DFT results

Crystal; Space group; Functional; Remark; Result; measured
Bi₃Sb₂Se₂; C2/m; r2SCAN meta-GGA; -; formation energy -0.11 eV per atom; -
WSn₂S₃Te₂Se; Cm; HSE06 hybrid DFT; -; electronic density of states near the Fermi level (within about 0.2 eV) 0.332 states/eV per atom; -
chalcopyrite AgGaS₂; -; HSE06 hybrid DFT; doubtful: two programs disagree under PBEsol; calculated minimum direct band gap 2.300 eV; band gap = 2.73 eV
RaSr2Cd6As6; P-31m; HSE06 hybrid DFT; doubtful: it includes the strain energy of another functional's geometry; formation energy -0.72 eV per atom; -